r2SCAN+rVV10 gives LiPaSe3 (space group C2/c) a main component Vzz of the EFG tensor at Pa of 9.20 ×10²¹ V/m² and a Pa quadrupolar asymmetry parameter ηQ of 0.58.
r2SCAN+rVV10 predicts that La2ScZrSb4 (space group P2/m) has a reflectivity (450 nm) of 42 %, a reflectivity (550 nm) of 42 %, a reflectivity (633 nm) of 44 % and a reflectivity (650 nm) of 44 %.
DFT (r2SCAN) gives AuSn (space group Fm-3m) a formation energy from the elements of -0.09 eV per atom. Experiment gives AuSn (P63/mmc) a formation enthalpy of -30.5 kJ/mol, or -0.158 eV per atom (at 273 K, by metal solution calorimetry).
r2SCAN+rVV10 gives LiSr2PaS5 (space group Cmc2_1) an average Bader charge of Li of 0.88 e, an average Bader charge of Sr of 1.54 e, an average Bader charge of Pa of 2.31 e and an average Bader charge of S of -1.26 e.